Computed values

Formula, Space group, Theory, Bulk modulus [GPa], measured
KLiZrF6, P312, PBEsol, 26, -
MgLuNi2P2, P-3m1, PBEsol, 110, -
TiAgZnAl, F-43m, HSE06, 115, -
AgCuAl2O4, P-6m2, PBEsol, 177, -
YTl2InCl6, R3, HSE06, 14, -
Au9InSb2, P-3m1, PBEsol, 133, -
InGaAl2Sb4, Amm2, PBEsol, 50, -
potassium tungstate, I-42m, HSE12, 19, -
defect chalcopyrite ZnGa2Te4, I-4, PBEsol, 35, "ZnGa2Te4 (alloy, I-42m): bulk modulus 39.8 GPa (295 K, diamond-anvil X-ray diffraction to 12.1 GPa)"
MgZnSe2, Pna2_1, HSE06, 55, -
TiNi2As2, P-3m1, PET-OMat-S (machine-learned potential), 133, -
Ti4Ni3, P6/mmm, EAM (force field), 127, -